crystal	space group	system	measured	method	remark	result
Mg2Cd2ZnS5	Cm	-	-	r2SCAN	-	density 3.600 g cm⁻³; avg. NN distance rNN 2.423 angstrom; lattice parameter along the a axis 13.34 angstrom; lattice parameter b 4.014 angstrom; lattice parameter c 9.867 angstrom; conventional unit cell angle β 119.4 degrees
Ta3AlC2	P63/mmc	-	volume = 13.32 Å³/atom (293 K, diffraction)	MS-PBEl	-	atomic volume 13.2 Å^3/atom
Pb₂GeTe₂F₂	P4̄m2, No. 115	in the Ba₂GeTe₂F₂ lattice	-	LC-ωPBE	-	theoretical smallest direct gap 4.707 eV
BaLaAu₄	Cmmm, No. 65	-	-	PBEsol	-	atomic volume 25.4 Å^3/atom
ZnTe	I4/m, No. 87	-	ZnTe (cubic, F-43m): static permittivity = 9.7 (298 K)	PBEsol	doubtful	εs 9.9
RbCu₂VS₄	Ama2, No. 40	-	a = 7.382, b = 18.187, c = 5.413 Å (293 K, diffraction, on the paper's own axes)	HSE06	-	lattice parameter along the a axis 7.527 angstrom; lattice parameter b 18.60 angstrom; lattice parameter c 5.442 angstrom; density 3.415 g cm⁻³; avg. NN distance rNN 2.354 angstrom; shortest Rb–neighbor distance in the first coordination shell 3.446 angstrom
WCu2	I4/mmm	on the lattice of TaCu2	-	PBEsol	-	density of states N(E) averaged over approximately EF ± 0.2 eV 0.561 states/eV per atom; ⟨vF⟩ 5.376 10⁵ m/s
YNi₃Cu₂	P6/mmm, No. 191	biaxially strained by +1.5% in the (0001) plane	-	r2SCAN	-	strain perpendicular to the (0001) plane -1.031 %
Mn₂N	P6₃/mmc, No. 194	biaxially strained by +1.2% in the (0001) plane	-	LDA	-	density of states N(E) averaged over approximately EF ± 0.2 eV 0.824 states/eV per atom
Kr	Pm3̄n, No. 223	6 GPa	-	rVV10	-	atomic volume 30.7 Å^3/atom
PH₂F₃	Cmcm, No. 63	0.5 GPa	-	HSE06+BSE	-	EB of the lowest-lying direct exciton 3.164 eV; energy of the first bright exciton 5.387 eV; index of refraction at 589 nm (excitons included) 1.501
SrCaYAgSe₄	P2/m, No. 10	biaxially strained by -0.8% in the (001) plane	-	PBEsol	doubtful	average high-frequency dielectric constant 7.354; polarization-averaged long-wavelength refractive index 2.712
FrGaO2	I-42d	-	-	r2SCAN0	-	atomic volume 18.2 Å^3/atom
Li₂BaS₂	P3̄m1, No. 164	-	-	WC	-	theoretical smallest direct gap 3.034 eV
Li₂GaBO₄	I4̄, No. 82	-	-	PBEsol	-	me* 0.54 m₀
Pd2AlGaTe8	P-1	-	-	HSE06	-	density of states N(E) averaged over approximately EF ± 0.4 eV 0.354 states/eV per atom